| crystal | symmetry | system | functional | remark | result | measured |
|---|---|---|---|---|---|---|
| goethite (HFeO2) | - | [100] axis strained uniaxially by +1% | PBE | - | V/N 8.9 Å^3/atom | unstrained HFeO2 (Pnma): volume 8.63 Å³/atom (273 K, diffraction) |
| BN | Fmm2 | -2.4% uniaxial strain along [100] | GFN1-xTB (tight binding) | doubtful | harmonic average of the effective mass of holes over crystal directions 1.328 m_0 | - |
| AlGa2InSb4 | R3m, No. 160 | [0001] axis strained uniaxially by -3% | r²SCAN | - | unit cell dimension a 4.449 angstrom; c 42.05 angstrom; crystal density 5.310 g cm⁻³; mean distance to the closest neighbouring atom 2.648 angstrom; minimum first-shell distance around Ga 2.613 angstrom; largest Ga–ligand distance in the first coordination shell 2.688 angstrom | - |
| YTaAg3Ga3 | P-4m2 | +1.5% biaxial strain in the (110) plane | PET-OMAD-S (machine-learned potential) | - | strain energy 3.975 meV/atom; average in-plane stress (tensile positive) 2.330 GPa | - |
| ordered PdIn0.5Al1.5 | Fmm2, No. 42 | (100) in-plane biaxial strain of +2%, no out-of-plane cell relaxation | PBEsol | - | density of electronic states g(E) within roughly 0.2 eV on either side of the Fermi level 0.412 states/eV per atom; average in-plane stress (tensile positive) 4.527 GPa | - |
| ordered GeS0.5Se0.5 | Pmn2_1, No. 31 | - | LAK | - | average electron effective mass 0.29 m_0 | - |
| GeSb2S2Te2 | R3m, No. 160 | (0001) plane strained biaxially by +1% | rVV10 | - | V/N 28.5 Å^3/atom | - |
| AlMo4S8 | F-43m, No. 216 | pressurized to 4.5 GPa | LDA | - | density of electronic states g(E) within roughly 0.4 eV on either side of the Fermi level 0.516 states/eV per atom | - |
| MoRb2O4 | C2/m, No. 12 | [100] axis strained uniaxially by +1.5% | PET-OMAD-S (machine-learned potential) | - | strain energy 0.478 meV/atom; uniaxial stress (+ tensile, − compressive) 0.501 GPa | - |
| ZrSiC2 | P6_3mc, No. 186 | (0001) plane strained biaxially by +2.4% | PBEsol | - | harmonic average of the effective mass of holes over crystal directions 0.871 m_0; strain energy 14.04 meV/atom; average in-plane stress (tensile positive) 7.090 GPa | - |
| paraelectric hexagonal MnYO3 | - | (10-10) in-plane biaxial strain of +2%, no out-of-plane cell relaxation | PBE | - | total magnetic moment per atom 0.80 μB per atom | MnYO3 (hexagonal, P63cm): saturation moment per atom 0.04 μB (in a saturating field, average per Mn over oxygen-deficient strained film on Al2O3 with coexisting ferromagnetic and antiferromagnetic regions, SQUID magnetometry) |
| InAu4Sb | F-43m, No. 216 | pressurized to 6 GPa | SCAN | - | V/N 19.2 Å^3/atom | - |
| Mg3SSeTe | P3m1, No. 156 | - | PBEsol | - | E_form -1.12 eV per atom | - |
| CoNi2Sn6 | I4/mmm | -2.4% biaxial strain in the (001) plane | CHGNet 0.3.0 (machine-learned potential) | - | V/N 19.9 Å^3/atom | - |
| NaGe3 | Pm-3m, No. 221 | - | PBEsol | - | product of resistivity and electron mean free path, averaged over directions 6.462 10⁻¹⁶ Ω m²; Poisson's ratio from the Hill-averaged bulk and shear moduli 0.350; longitudinal wave velocity of the polycrystalline aggregate 3.909 km/s; shear sound speed (polycrystalline) 1.878 km/s; θ_D from elastic constants 236.0 K | - |
| vacancy-ordered double perovskite SnCs2Cl6 | Fm-3m, No. 225 | (110) plane strained biaxially by -1% | PET-OMAD-S (machine-learned potential) | - | V/N 30.4 Å^3/atom | unstrained SnCs2Cl6 (Fm-3m): volume 30.97 Å³/atom (diffraction) |